Computed values

* tetragonal Zr3Ge2As(001) (I-4m2): r²SCAN surface energy 0.6 J/m²
* ZrIr (P21/m), (11-1) surface: r²SCAN surface energy 1.8 J/m²
* trigonal Ru2Rh3 (P-3m1): r²SCAN magnetic moment 0.0 μB per atom
* tetragonal Ba2EuZn2(001) (I4/mmm), slab: large: RPBE adsorption energy of N by RPBE -0.70 eV
* cubic spinel Zn2GeO4 (Fd-3m): r²SCAN bulk modulus 195 GPa; vs experimental value: Zn2GeO4 (R-3): bulk modulus 117.8 GPa (powder, 295 K, synchrotron X-ray diffraction in a diamond anvil cell)
* monoclinic SnGe3(SeO3)8(010) (P21/c): r²SCAN+rVV10 ionization energy 7.8 eV
* tetragonal Sc3V7C8 (I4/m): r²SCAN density 4.98 g/cm³, energy above competing phases 14 meV/atom, states at Fermi level 0.37 per eV per atom
* orthorhombic (CO2)(SO2F2) (Cmm2): r²SCAN+rVV10 formation energy -1.6 eV per atom